Simulation summary

Q: What does Stillinger-Weber (force field) give for ZnHgSSe (#160) (remark: without LO-TO splitting)?
A: The highest zone-center phonon frequency is 409 cm⁻¹.

Q: What does DFT-PBEsol give for Cu3PTe4 (#215) (remark: without LO-TO splitting)?
A: The highest zone-center phonon frequency is 258 cm⁻¹.

Q: What does SG4 give for FeSi2 (P4/mmm) (-2.4% biaxial strain in the (001) plane)?
A: The volume is 11.7 Å³ per atom.
When unstrained FeSi2 (P4/mmm) is measured, the volume is 12.88 Å³/atom (diffraction).

Q: What does MACE-MPA-0 (machine-learned potential) give for PbAl2Fe3 (#187)?
A: The formation energy is 0.07 eV per atom.

Task: estimate the MACE-MPA-0+D3(BJ) (machine-learned potential) result for Zn5CdS4Se2 (#156).
Answer: shear modulus (Hill average) 24.68 GPa, Young's modulus (Hill average) 66.08 GPa, elastic constant C11 101.5 GPa, elastic constant C12 53.78 GPa, elastic constant C13 43.95 GPa and elastic constant C33 131.3 GPa

Task: estimate the DFT-r2SCAN result for Al2Au2SeS3 (#5) (remark: without LO-TO splitting).
Answer: highest zone-center phonon frequency 418 cm⁻¹

Task: estimate the DFT-r2SCAN result for Ga2CuLaAg (#119) (at the lattice parameters of MgLaCuGa2).
Answer: resistivity from phonons at 300 K (in the basal plane) 36.27 μΩ cm, resistivity from phonons at 300 K (along c) 30.37 μΩ cm, electron-phonon coupling constant λ 0.669 and electrons' mean free path at 300 K 4.325 nm

Q: What does r2SCAN+SOC give for AlOsMoLi (#216)?
A: The formation energy is -0.34 eV per atom.

Task: estimate the DFT-HSE06 result for CdS (P63mc).
Answer: computed band gap 2.16 eV
Experimentally, CdS (hexagonal (greenockite)) has a band gap of 2.42 eV (direct).

Q: What does r2SCAN+rVV10 give for Tl4CuAg3S4 (I-42m) (remark: doubtful: the cell and its end members may not have kept one structure)?
A: The energy of mixing from TlCuS and TlAgS in the P4/nmm structure is 17.64 meV/atom.

Task: estimate the vdW-DF2 result for GaAlAgLiS4 (#82).
Answer: volume 22.1 Å³ per atom

Q: What does DD-PBE0 give for YInLi2Se4 (#10)?
A: The computed smallest direct gap is 1.660 eV.

Task: estimate the DFT-PBEsol result for GaNi2Ta (#123) (at the lattice parameters of VNi2Ga).
Answer: resistivity from phonons at 300 K (in the basal plane) 9.522 μΩ cm, resistivity from phonons at 300 K (along c) 12.21 μΩ cm, electron-phonon coupling constant λ 0.379 and electrons' mean free path at 300 K 8.068 nm

Q: What does MACE-MPA-0 (machine-learned potential) give for K3NaS2 (#115)?
A: The lowest optical phonon at the zone centre (negative if imaginary) is 62.12 cm⁻¹.

Q: What does PBEsol+D3 give for zinc blende ZnO (+1.5% uniaxial strain parallel to [001])?
A: The volume is 11.7 Å³ per atom.
Experimentally, unstrained ZnO (P63mc) has a volume of 11.90 Å³/atom (293 K, diffraction).

Q: What does r2SCAN+SOC give for InAlPSb (#8)?
A: The volume is 27.0 Å³ per atom.

Q: What does WC give for B3PAsSb (#44) (pressurized to 3 GPa)?
A: The volume is 13.9 Å³ per atom.

Task: estimate the DFT-PBEsol result for Na (#229) (biaxially strained by -2.25% in the (111) plane).
Answer: resistivity at 300 K 3.3 μΩ cm
Experimentally, unstrained Na (Im-3m) has a resistivity of 4.69 μΩ cm (298 K).

Task: estimate the DFT-PBEsol result for CdHg4SeTe4 (#160) (shear strain of +2.4% between the [11-20] and [0001] directions).
Answer: computed band gap 0.00 eV

Task: estimate the DFT (LDA) result for AsTe2 (C2/m) (+3% shear strain between [001] and [010]).
Answer: lowest optical phonon at the zone centre (negative if imaginary) 46.82 cm⁻¹

Q: What does DFT-PBEsol give for Cs2CaMgF6 (Fm-3m)?
A: The mean electron effective mass is 0.43 electron masses.

Q: What does DFT-PBEsol give for Rb2K2CdSb2 (R-3m)?
A: The mean electron effective mass is 0.22 electron masses.

Q: What does GW (G₀W₀@r2SCAN) give for FeRu3Ga12 (Amm2) (+3.6% biaxial strain in the (001) plane)?
A: The computed band gap is 0.39 eV.

Q: What does PET-OMat-S (machine-learned potential) give for ZnAu2LaGe (#119)?
A: The elastic constant C44 is 24.95 GPa, the Poisson's ratio (Hill average) is 0.423, the longitudinal speed of sound in a polycrystal is 3.211 km/s, the transverse speed of sound in a polycrystal is 1.172 km/s and the elastic Debye temperature is 142.4 K.